Simulation summary

BiSn2Cu3 (space group P-3m1, trigonal) by DFT (PBE) → length of lattice vector a 4.274 Å, unit cell dimension c 15.39 Å
KNa4CuSb2 (space group R-3m) by DFT (PBEsol) → length of lattice vector a 5.338 Å, unit cell dimension c 27.14 Å
AuAsP2Se7 (space group C2, monoclinic) by PBE+D3(BJ) → length of lattice vector a 8.259 Å, lattice parameter b 11.65 Å, unit cell dimension c 6.293 Å, density 5.089 g/cm3, average nearest-neighbor distance ⟨d_NN⟩ 2.256 Å, cell angle beta (conventional cell) 107.1 °
ordered Cd0.5Mg0.5Te (space group P3m1, trigonal) by DFT (PBEsol) → length of lattice vector a 4.573 Å, unit cell dimension c 7.460 Å, density 4.816 g/cm3, average nearest-neighbor distance ⟨d_NN⟩ 2.795 Å, average distance d_avg from Mg to the 4 nearest atoms 2.789 Å
ordered BaHf0.5Zr0.5O3 (space group Fm-3m, cubic), Sr on the Ba site (SrBa), sublattice concentration 1/8 by DFT (PBE) → length of lattice vector a 8.422 Å, mean dopant–neighbour distance over the 12 closest atoms 2.950 Å, lattice volume change on a per-atom basis -0.541 %
WTe2 (tungsten(IV) telluride), sheet by DFT (PBEsol) → length of lattice vector a 3.495 Å, average nearest-neighbor distance ⟨d_NN⟩ 2.711 Å, thickness excluding van der Waals radii 3.621 Å, average distance d_avg from W to the 6 nearest atoms 2.711 Å
Ag2KSbTe4 (space group I-42m, tetragonal) by DFT (PBEsol) → length of lattice vector a 7.294 Å, unit cell dimension c 10.50 Å, density 5.274 g/cm3, average nearest-neighbor distance ⟨d_NN⟩ 2.836 Å, shortest interatomic distance d_min 2.745 Å
Pb2Pd (space group I4/mcm, tetragonal), Pt on the Pd site (PtPd), doped with 25% platinum by DFT (r2SCAN) → length of lattice vector a 6.952 Å, unit cell dimension c 5.895 Å, mean dopant–neighbour distance over the 10 closest atoms 2.979 Å, lattice volume change on a per-atom basis 0.161 %
rutile germanium oxide (space group P4_2/mnm, tetragonal) by DFT (PBEsol) → length of lattice vector a 4.421 Å, unit cell dimension c 2.883 Å; vs observed: a = 4.396 Å (298 K, X-ray powder diffraction)
LaRu2Si2 (space group I4/mmm), Sb substituting for Si, 25% Sb by DFT (PBEsol) → length of lattice vector a 4.256 Å, unit cell dimension c 10.13 Å, mean dopant–neighbour distance over the 4 closest atoms 2.566 Å, lattice volume change on a per-atom basis 5.707 %
ordered Hg0.5Zn0.5S (space group P3m1, trigonal) by DFT (r2SCAN) → length of lattice vector a 3.971 Å, unit cell dimension c 6.635 Å
Al3NPAs (space group P3m1), Se substituting for As (site 2 of 2), 1 in 8 by DFT (PBE) → length of lattice vector a 3.748 Å, unit cell dimension c 17.78 Å, mean dopant–neighbour distance over the 4 closest atoms 2.525 Å, lattice volume change on a per-atom basis 0.479 %
InSc5N6 (space group P-3m1, trigonal), Sn on the In site (SnIn), sublattice concentration 1/4 by DFT-LDA → length of lattice vector a 3.162 Å, unit cell dimension c 15.40 Å, mean dopant–neighbour distance over the 6 closest atoms 2.214 Å, lattice volume change on a per-atom basis -0.265 %
FeZr3Sc3Te2 (space group Amm2, orthorhombic) by DFT (PBE) → length of lattice vector a 3.632 Å, lattice parameter b 13.43 Å, unit cell dimension c 7.918 Å, density 6.186 g/cm3, average nearest-neighbor distance ⟨d_NN⟩ 2.822 Å, average distance d_avg from Zr to the 2 nearest atoms 2.718 Å
C15 TiCo2 (space group Fd-3m), Mo substituting for Ti, 1 in 8 by DFT (PBEsol) → length of lattice vector a 6.544 Å, mean dopant–neighbour distance over the 16 closest atoms 2.732 Å, lattice volume change on a per-atom basis -0.123 %
ordered InP0.25As0.5Sb0.25 (space group Pmm2, orthorhombic) by DFT (PBEsol) → length of lattice vector a 4.341 Å, lattice parameter b 8.717 Å, unit cell dimension c 6.127 Å, density 5.457 g/cm3, average nearest-neighbor distance ⟨d_NN⟩ 2.617 Å, average distance d_avg from In to the 4 nearest atoms 2.663 Å